Simulation summary

D0a TaNi₃, -0.5% isotropic strain within the (001) plane by WC -> density of electronic states g(E) within roughly 0.2 eV on either side of the Fermi level 0.614 states/eV per atom
C2H6Hg2O6S2 (C2/c), at 3 GPa by r2SCAN+D3(BJ) (remark: without LO-TO splitting) -> top zone-centre optical mode 3198 cm^-1
Ba₂LaNbO₆ (C2/m, #12) by HSE -> computed band-gap energy 4.63 eV
PtMoO₄ (P2₁2₁2, #18) by r²SCAN -> calculated density 8.844 g/cm3, average nearest-neighbor distance 1.968 Å
Pb2SnZnTe4 (P4/mmm), at 6 GPa by r²SCAN -> volumetric change -10.52 %
ordered Hf₀.₅Zr₀.₅Sb₀.₅As₀.₅ (P3m1, #156) by mBEEF -> formation energy -0.97 eV/atom
UPt₄B (P6/mmm, #191) by MACE-MPA-0 (machine-learned potential) -> formation energy -0.53 eV/atom
Tl₂VSCl₅ (I4mm, #107) by rMS-RPBEl (remark: doubtful) -> hole effective mass mh* harmonically averaged over directions 2.484 m_0
FeCoSi (P3m1), +2% biaxial strain in the (11-20) plane by r²SCAN -> density of electronic states g(E) within roughly 0.2 eV on either side of the Fermi level 0.254 states/eV per atom, spin polarization near EF 82.16 %, maximum atom-resolved spin moment 2.869 μB
ordered HfSnS₂.₅Se₁.₅ (P3m1, #156) by rev-vdW-DF2 -> electron band mass 0.50 m_0
orthorhombic calcium zirconate, under biaxial strain of +2.4% in the (010) plane, other dimensions fixed by HSE -> computed minimum vertical band gap 5.504 eV, average of the two in-plane principal stresses (tension taken as positive) 8.790 GPa
SnF₄ (tin(IV) fluoride) (C2/c, #15), at a pressure of 3 GPa by PET-OMat-S+D3(BJ) (machine-learned potential) -> average volume per atom 11.3 Å³/atom [lab value: SnF4 (I4/mmm) at ambient pressure: volume 13.01 Å³/atom (diffraction)]
Mg2AgCl5 (Cmcm) by GGA-PBEsol -> formation energy -1.47 eV/atom
Ra₂LaOsO₆ (Fm-3m, #225) by r2SCAN+rVV10 -> magnetization M 0.30 Bohr magnetons per atom
Sb₂Ga₃As₅ (Imm2, #44) by GGA-PBEsol -> formation energy -0.08 eV/atom
Co₃Ni (P-6m2, #187) by WC -> orbital part of the moment on the most strongly magnetic element 0.082 μB
PdTi₇Ge₄ (P-3m1, #164) by optPBE-vdW -> computed band-gap energy 0.00 eV
PtNO₂F₆ (Cmmm, #65), uniaxial [010] strain of -0.8% by LDA -> density of electronic states g(E) within roughly 0.2 eV on either side of the Fermi level 0.727 states/eV per atom, spin polarization near EF -55.87 %, maximum atom-resolved spin moment 0.418 μB
AgCuAl₂S₄ (I-42m, #121) by HSE -> computed band-gap energy 2.64 eV
rhombohedral perovskite BiAlO₃, +1% isotropic strain within the (11-20) plane by DD-r2SCANH -> computed band-gap energy 4.78 eV
Ta3Zn (Pm-3n) by PET-MAD-S 1.6 (machine-learned potential) -> speed of sound (longitudinal, polycrystalline) 3.997 km/s, S-wave velocity of the polycrystalline material 1.998 km/s, θD from elastic constants 259.9 K
Y₂SO₆ (I-42m, #121) by GW (G0W0@r2SCAN) -> computed minimum vertical band gap 7.763 eV
MgWSe₄ (P2/c, #13) by PET-OMat-S (machine-learned potential) -> formation energy -0.43 eV/atom
Sr₂PbO₄ (strontium orthoplumbate) (I4/mmm, #139) by vdW-DF-C09 (remark: without LO-TO splitting) -> top zone-centre optical mode 652 cm^-1